With DFT (LDA), we obtain for the (100) surface of BaZnAsF (P4/nmm) (4.2 Å film) (remark: doubtful: it includes the strain energy of another functional's geometry) a surface formation energy of 0.72 J/m^2.

Calculations on the neutral point defect Vac_Ge (site 1 of 2) in Ge1 N4 Si2 (Pm) (28-atom cell) with DFT-PBE yield a calculated largest spacing between adjacent energy levels near the Fermi level of 2.797 eV and a calculated gap between the highest occupied and lowest unoccupied levels of 0.000 eV.

With PBE0, we obtain for the point defect In_Sc in Al1 O4 Sc1 Zn1 (R3m) (1 in 4) a calculated largest spacing between adjacent energy levels near the Fermi level of 5.434 eV and a calculated gap between the highest occupied and lowest unoccupied levels of 5.434 eV.

Calculations on copper antimony disulfide(100) surface (Pnma) (6.0 Å film) with PBE+D3(BJ) yield a calculated energy gap of 0.29 eV. When CuSbS2 (Pnma) is measured, the optical gap is 1.4 eV (taken as an indirect edge, at an unstated temperature, by diffuse reflectance, on a powder).

Calculations on γ-nickel with DFT (LDA) yield a D(E) averaged from about 0.4 eV below to about 0.4 eV above E_F of 1.575 states/eV per atom, a spin polarization near the Fermi level of -62.34 % and a maximum local spin moment of 0.602 μB. Measurements on it find an ordered moment of 0.6 μB (fcc, for Ni, 0 K, neutron diffraction).

With DFT-PBE, we obtain for Hf1 O6 Pb2 Ti1 (I4/m) a formation energy per atom of -2.44 eV/atom.

With DFT-r2SCAN, we obtain for BaMg2Tl (Fm-3m) an a of 7.714 Å.

Calculations on the (11-20) surface of TlYS2 (R-3m) (5.9 Å film) with DFT-PBEsol yield an E_vac − E_CBM of 3.38 eV.

Calculations on the (11-20) surface of InGaZnO4 (R3m) (5.0 Å film) with DFT-PBE yield a mean NN distance of 1.957 Å, a distance between the top and bottom atomic planes of the slab of 3.598 Å and a separation of the closest pair of atoms of 1.857 Å.

Calculations on Mo1 S1 Te1 (P63mc) with PBE0@PBE yield a calculated largest spacing between adjacent energy levels near the Fermi level of 1.422 eV and a calculated gap between the highest occupied and lowest unoccupied levels of 1.422 eV.

With DFT-PBEsol, we obtain for Al2 Mn1 Mo3 (P4mm) a formation energy per atom of -0.15 eV/atom.

Calculations on the neutral point defect Te_Ge (site 2 of 3) in Ge4 S1 Te3 (Cm) (32-atom cell) with DFT-r2SCAN yield an average outward relaxation of the first-neighbor shell around the defect of 0.141 Å and a largest displacement of a host atom of 0.301 Å.

With PBE+D3(BJ), we obtain for the neutral point defect O_i in copper (Fm-3m) (27-atom cell, from the pure elements) (remark: doubtful: it includes the strain energy of another functional's geometry) a formation enthalpy of 0.56 eV.

Calculations on Mg2 Ni1(101) surface (I4/mcm) (4.0 Å film) with MACE-MPA-0 (machine-learned potential) yield a surface formation energy of 0.96 J/m^2.

With DFT (LDA), we obtain for F substituting for O (next to 2 Hf and 1 Nb) in TiHf2NbO8 (C2/m) (6.25% F) (remark: doubtful) a D(E) averaged from about 0.4 eV below to about 0.4 eV above E_F of 0.437 states/eV per atom.

With HSE06@PBE, we obtain for Pb1 S2 Sn1 (Amm2) (remark: doubtful) a calculated lowest direct band-gap energy E_dir of 1.781 eV.

Calculations on yttrium niobate(001) surface (P2/c) (5.3 Å film) with RPBE yield a calculated lowest direct band-gap energy E_dir of 4.131 eV. As measured, bulk YNbO4 (C2/c) has an optical gap of 4.3 eV (luminescence excitation spectrum).

Calculations on a two-dimensional crystal of Hf1 S1 Se3 Sn1 with DFT-PBE yield a mean NN distance of 2.653 Å, a vertical height h between the lowest and highest atoms of 3.218 Å, an a of 7.499 Å, a unit cell dimension b of 13.35 Å, a mean S–neighbor distance (3 nearest neighbors) of 2.601 Å and a mean Se–neighbor distance (3 nearest neighbors) of 2.720 Å.

With DFT-r2SCAN, we obtain for Cd substituting for Mg in MgZnSiGeO6 (R3) (1 in 4) a ΔE_sub of 4.18 eV.

With DFT-PBEsol, we obtain for the (001) facet of S phase (MgCuAl2) (3.5 Å film) an electron work function of 4.11 eV.

Calculations on Al1 Cu1 Ni1 (P3m1) with PET-OMat-S (machine-learned potential) yield a min. optical phonon freq. at Γ (imag. as negative) of 109.1 cm-1.

Calculations on the (11-20) surface of InGaNAs (R3m) (5.7 Å film) with WC yield an ionization energy of 4.98 eV.

With vdW-DF-cx, we obtain for Mo1 N4 Nb2 Ti1 (P-3m1) (remark: doubtful: it includes the strain energy of another functional's geometry) a formation energy per atom of -1.27 eV/atom.

With DFT-PBEsol, we obtain for a (11-20)-oriented film of Al1 O6 Sc1 Y2 (about 8 Å thick, with Se for the outermost O) a mean NN distance of 2.046 Å, a vertical height h between the lowest and highest atoms of 8.833 Å and a nearest-neighbour separation between a substitutional atom and the host film of 2.400 Å.

With DFT-PBE, we obtain for the point defect Cd_Mn (site 1 of 2) in hausmannite (manganese(II,III) oxide) (1 in 12) (remark: not the ground state) an a of 5.830 Å, a lattice constant c of 9.771 Å, a ⟨d_NN⟩ (dopant site, 4-fold coordination) of 2.176 Å and a relative change in mean atomic volume of 2.006 %.

Calculations on LaYP2O8 (I-4m2) with SevenNet-0 (machine-learned potential) yield a volume per atom of 13.2 Å^3/atom.

Calculations on theta-alumina(100) surface (5.8 Å film) with DFT-PBE yield an E_vac − E_CBM of 2.72 eV. Measurements on Al2O3 (phase not stated) find an electron affinity of 1.92 eV.

With DFT-PBEsol, we obtain for a two-dimensional crystal of Br1 I5 Sn1 Zn1 (remark: doubtful) an E_vac − E_CBM of 5.15 eV.

With MACE-MPA-0 (machine-learned potential), we obtain for LiGeNO (Pca21) a formation energy per atom of -1.26 eV/atom.

With PET-OMAD-S (machine-learned potential), we obtain for Ba1 Cd2 Sb2(10-11) surface (P-3m1) (3.7 Å film) a surface formation energy of 0.37 J/m^2.

Calculations on Pb6 S5 Se1 (P-3m1) with PW91 yield a calculated largest spacing between adjacent energy levels near the Fermi level of 0.474 eV and a calculated gap between the highest occupied and lowest unoccupied levels of 0.474 eV.

With DFT-r2SCAN, we obtain for the point defect Sn_Si in B20 cobalt monosilicide (P213) (1 in 16) an a of 4.426 Å, a ⟨d_NN⟩ (dopant site, 13-fold coordination) of 2.621 Å and a relative change in mean atomic volume of 2.935 %.